Simulation summary

compound & symmetry & case & method & remark & magnetic moment per atom [Bohr magnetons per atom] & expt. \\
\hline
potassium nickel trifluoride & No. 123 & - & DFT-PBEsol & - & 0.0 & - \\
Hf$_5$CrN$_6$ & No. 123 & on the lattice of Hf5TiN6 & SCAN & - & 0.2 & - \\
Pt3Fe2Ni5 & P4/mmm & on the lattice of Mn3Fe2Ni5 & DFT-PBE & - & 0.9 & - \\
In$_2$MnSnTe$_4$ & No. 121 & - & DFT-PBEsol & - & 0.0 & - \\
CrFeNi$_4$O$_8$ & No. 12 & - & PBE+U & - & 0.4 & - \\
FeNiN & No. 123 & +1.5% biaxial strain in the (001) plane, other dimensions held & DFT (r2SCAN) & - & 1.0 & - \\
corundum V2O3 & R-3c & - & DFT-PBEsol & - & 0.4 & - \\
L12 Ni$_3$Ga & - & on the lattice of Ni3Si & rSCAN & - & 0.2 & Ni3Ga (Pm-3m): saturation moment per atom = 0.122 μB (doped with 1 at.% Fe; printed per Fe atom, magnetization) \\
Ge$_2$V$_2$Te$_5$ & No. 164 & P-3m1 order with 0% unlike pairs & HSEsol & - & 0.6 & - \\
vanadium dichloride & No. 12 & -3% biaxial strain in the (001) plane & PBE+D3(BJ) & - & 0.0 & - \\
VNbO4 & I-4m2 & - & DFT-PBEsol & doubtful & 0.3 & - \\
Li$_2$FeCoO$_4$ & No. 10 & - & DFT (LDA) & - & 0.1 & - \\
VF$_2$Cl & No. 123 & +0.5% biaxial strain in the (110) plane & DFT-PBE & - & 0.5 & - \\
vanadium dioxide & No. 152 & - & DFT-PBEsol & - & 0.3 & - \\
VPt$_3$Se$_8$ & No. 164 & - & DFT (LDA) & - & 0.1 & - \\
orthorhombic KSbCrO3 & Imm2, no. 44 & - & DFT (r2SCAN) & - & 0.6 & - \\
BeCe$_2$As$_2$Te & No. 187 & at 4.5 GPa & DFT-PBEsol & - & 0.3 & - \\
HfNiSi$_2$ & No. 123 & on the lattice of TiNiSi2 & DFT-PBEsol & - & 0.0 & - \\
ZnMnSSe & No. 160 & - & PBE+rVV10L & - & 0.0 & - \\
NiPt & P-3m1 & - & DFT-PBEsol & - & 0.5 & NiPt (disordered, Fm-3m): saturation moment per atom = 0.25 μB (disordered, vibrating sample magnetometer) \\
MgCdFeF$_6$ & No. 15 & - & DFT (r2SCAN) & - & 0.4 & - \\
Li$_4$Cr$_3$FeO$_8$ & No. 5 & - & DFT (r2SCAN) & - & 0.1 & - \\
α-Fe2O3 & R-3c & spins ferromagnetic & DFT-PBEsol & - & 0.4 & Fe2O3 (α (hematite), R-3c): saturation moment per atom = 0.002 μB (in a saturating field, along perpendicular to [111], weak ferromagnetic moment of canted antiferromagnet) \\
Sr2HfRuO6 & I4/m, No. 87 & +1% biaxial strain in the (100) plane & RPBE & - & 0.2 & - \\
Eu$_3$CdO$_4$ & No. 221 & - & DFT-PBE & - & 2.6 & - \\
perovskite-type GdRh$_3$B & - & -1.2% uniaxial strain along [001] & DFT-PBEsol & - & 1.4 & unstrained GdRh3B (cubic perovskite, Pm-3m): saturation moment per atom = 1.374 μB (ceramic, 2 K, isothermal magnetisation) \\
MnNiSe$_2$ & No. 166 & - & PBE+SOC & doubtful & 0.8 & - \\
ordered Sr$_{0.5}$Ca$_{0.5}$RuO$_3$ & No. 44 & - & r2SCAN+rVV10 & - & 0.4 & - \\
VCo2 & P-3m1 & - & DFT-PBEsol & - & 0.5 & - \\
NaMo$_2$O$_4$ & No. 227 & - & SCAN & not the ground state & 0.7 & - \\
L12 Pt3Ni & Pm-3m & - & DFT (LDA) & not the ground state; doubtful & 0.2 & - \\
Fe2CoPd5 & P4/mmm & - & r2SCAN+rVV10 & - & 1.3 & - \\